First-principles data

Formula, Symmetry, System, Theory, Remark, Result, lab value
Fe2 Ga1 Mn1, No. 225, in the MnFe2Si lattice, PBEsol+DMFT, -, calculated energy gap 0.0 eV, -
Hf1 S2 Te2 Zr1, No. 156, -, rVV10, -, elastic modulus C33 35.44 GPa; elastic modulus C44 5.98 GPa; Poisson's ratio (Hill) 0.290, -
Cu3Au-type TaIr3, -, -, WC, -, volume per atom 15 Å3/atom, volume 14.67 Å³/atom (diffraction)
Cs2 H5 K1 O1 Zr1, No. 107, +1% uniaxial strain parallel to [100], DD-RSH-CAM+SOC, -, calculated min. direct gap 5.360 eV, -
Co2 Mg1 Sc3, No. 123, -, r²SCAN, doubtful: two programs disagree under PBEsol, total magnetic moment per atom 0.2 μB/atom, -
S1 Te1 V1, No. 166, -, PBEsol+SOC, doubtful, total magnetic moment per atom 0.4 μB/atom, -
ZrS3, P21/m, +1.5% uniaxial strain along [100], LC-ωPBE, -, calculated min. direct gap 6.907 eV, "unstrained ZrS3 (ZrSe3 type, P21/m): smallest direct gap 2.57 eV (single crystal, E perpendicular to b, optical absorption)"
Ge4 Ni2 Pt1, No. 166, -, HSE06, -, calculated energy gap 0.0 eV, -
Cs2PdSe2, Immm, -, r²SCAN, -, volume per atom 33 Å3/atom, -
Ag1 Hf2 V3, No. 166, -, GGA-PBEsol, -, ρλ perpendicular to the c-axis 10.37 10⁻¹⁶ Ω m²; (ρλ)_c 13.75 10⁻¹⁶ Ω m²; Poisson's ratio (Hill) 0.304; longitudinal sound speed in the polycrystalline material 4.966 km s⁻¹; polycrystalline shear wave velocity 2.635 km s⁻¹; ΘD (elastic) 345.9 K, -
Bi1 In2 Sb1, No. 115, -, PBEsol+D3(BJ), doubtful: it includes the strain energy of another functional's geometry, excess enthalpy over a mechanical mixture of F-43m InSb and F-43m InBi 4.440 meV/atom, -
Br2 Cl4 Hf1 K2, No. 87, -, GGA-PBEsol, -, bulk modulus B 11 GPa, -